morinite (NaCa2Al2(PO4)2(OH)F4·2H2O): theory against experiment

### Volume
| source | value | notes |
|---|---|---|
| r2SCAN | 9.81 Å³/atom | calculated |
| lab | 9.82 Å³/atom | diffraction |

### Density
| source | value | notes |
|---|---|---|
| r2SCAN | 2.99 g/cm³ | calculated |
| lab | 2.962 g/cm³ | morinite |
| lab | 2.98 g/cm³ | morinite, single crystal |